Computed values

We ran optPBE-vdW on La4OsRhFe2Si8 [Cm] (biaxially strained by +1.5% in the (001) plane, cell otherwise fixed) and found that its calculated E_gap is 0.00 eV.
When a sheet of SnGeS4 is calculated with vdW-DF-cx, the ionization potential is 6.56 eV.
When Ti4FeRh intermetallic [P4/mmm] (uniaxially strained by -0.5% along [110]) is calculated with DFT (r2SCAN), the cell volume per atom is 14.6 Å³ per atom.
We ran MEAM (force field) on PdCu4 intermetallic [P42/m] (under biaxial strain of -2.4% in the (001) plane) and found that its cell volume per atom is 11.9 Å³ per atom. Measurements on unstrained PdCu4 (P42/m) find a volume of 12.44 Å³/atom (diffraction).
When Fe4AlSi3 [P4/mmm] (-2.4% biaxial strain in the (100) plane) is calculated with MS-PBEl, the strain energy is 22.52 meV/atom and the mean in-plane stress σ_∥ (positive = tensile) is -14.71 GPa.
We ran PET-MAD-S 1.6+D3(BJ) (machine-learned potential) on Lu3CuSiSe7 [P63] and found that its ΔH_f is -1.44 eV atom⁻¹.
When MnFe8Pt3Pd4 intermetallic [P4mm] is calculated with DFT (PBEsol), the lowest q = 0 optical phonon frequency ν_opt (minus sign if imaginary) is 34.30 cm-1.
We ran DFT (PBEsol) on MnCu5 [Cmmm] and found that its ΔH_f is 0.09 eV atom⁻¹.
When HfFeRhIn intermetallic [F-43m] is calculated with DFT (PBEsol), the ΔH_f is -0.47 eV atom⁻¹.
We ran hybrid DFT (HSE06) on CdSn4Se5 [I4/m] (at 3 GPa) and found that its calculated E_gap is 0.19 eV.
When YZnPb [P63/mmc] is calculated with DFT (r2SCAN), the lattice parameter a is 4.528 angstrom, the lattice parameter c is 16.29 angstrom, the ρ is 8.302 g/cm³, the ⟨d_NN⟩ is 2.852 angstrom, the shortest Zn nearest-neighbour distance is 2.728 angstrom and the longest Zn–X distance (X = first-shell neighbor) is 2.949 angstrom.
We ran DFT (r2SCAN) on BaLaCuS2Se [Cmcm] and found that its hole effective mass m_h* harmonically averaged over directions is 0.790 mₑ.
We ran DFT-LDA on ZrSi3S8 [C2/m] (remark: doubtful: it includes the strain energy of another functional's geometry) and found that its relative energy vs. P-3m1 ordering is 0.918 meV/atom.
When NbNi intermetallic [P4/mmm] is calculated with r2SCAN-L, the density of states within about 0.2 eV of the Fermi energy is 0.968 states/eV per atom and the Fermi velocity averaged over the Fermi surface is 4.184 10⁵ m/s.
When Sc2S2Te [I4/mmm] is calculated with hybrid DFT (HSE06), the calculated E_gap is 0.97 eV.
We ran hybrid DFT (HSE06) on Ba2SrSb2 [P-3m1] and found that its cell volume per atom is 42.8 Å³ per atom.
When CdHgOTe [P-4] (under biaxial strain of -1.5% in the (001) plane) is calculated with hybrid DFT (HSE06), the calculated E_gap is 0.00 eV.
When CaPt2GaPb intermetallic [P4/nmm] is calculated with DFT (PBEsol), the cell volume per atom is 20.7 Å³ per atom.
We ran r2SCAN+D3(BJ) on Al2TeSe4 [C2/m] and found that its calculated E_gap is 1.57 eV.
When barium cadmium oxide (Ba4CdO5) [I4/m] (keeping the Ba4SrO5 lattice) is calculated with hybrid DFT (HSE06), the ⟨d_NN⟩ is 2.592 angstrom and the average distance from the Cd site to its 6 nearest neighbors is 2.582 angstrom.
We ran MS-PBEl on MnNi5Ga2 intermetallic [I4/mmm] (remark: not the ground state) and found that its magnetization M is 0.68 μ_B/atom.
When Cs3RbOI2 [Immm] (under biaxial strain of -1% in the (001) plane) is calculated with hybrid DFT (HSE06), the calculated E_gap is 1.95 eV.
We ran GFN1-xTB (tight binding) on Mo4S5Se2Te [P3m1] (remark: doubtful: it relaxed to a cell whose proportions differ from the given one's by over 8%) and found that its cell volume per atom is 18.5 Å³ per atom.
We ran SevenNet-l3i5 (machine-learned potential) on Ag2CuAl3 intermetallic [P4/mmm] (keeping the Rh2CuAl3 lattice) and found that its bulk modulus B_0 is 182 GPa.
We ran DFT (r2SCAN) on silver cadmium tin selenide (Ag2CdSnSe4) [Ama2] and found that its ΔH_f is -0.32 eV atom⁻¹. Experimentally, Ag2CdSnSe4 (orthorhombic, Cmc21) has a formation enthalpy of -300.8 kJ/mol (298 K, EMF).
We ran PBEsol+DMFT on copper cobalt iodide (Cu2CoI4) [Fmm2] and found that its calculated E_gap is 2.76 eV.
When iron indium nitride (Fe7InN2) [Fm-3m] (under biaxial strain of -0.75% in the (001) plane) is calculated with DFT (r2SCAN), the magnetization M is 1.69 μ_B/atom.
When H4GeNI3 [R3] is calculated with HSE06+D3, the median ħω of optical transitions is 5.916 eV.
We ran r2SCAN+D3(BJ) on orthorhombic mercury oxide (biaxially strained by -2.4% in the (010) plane, cell otherwise fixed) and found that its strain energy is 11.21 meV/atom and its mean in-plane stress σ_∥ (positive = tensile) is -4.676 GPa.
We ran hybrid DFT (HSE06) on ZrWSe2Te2 [P-3m1] (remark: doubtful: it includes the strain energy of another functional's geometry) and found that its ΔH_f is -0.52 eV atom⁻¹.
We ran DFT (PBEsol) on a two-dimensional (2D) nanosheet of CrTe2 (chromium ditelluride) and found that its lowest q = 0 optical phonon frequency ν_opt (minus sign if imaginary) is 99.31 cm-1.
When TiPt2S3Se3 [P3m1] (keeping the HfPt2S3Se3 lattice) is calculated with SCAN+rVV10 (remark: doubtful: the gap is so narrow that the bands may be crossed or inverted), the calculated lowest direct bandgap is 0.358 eV.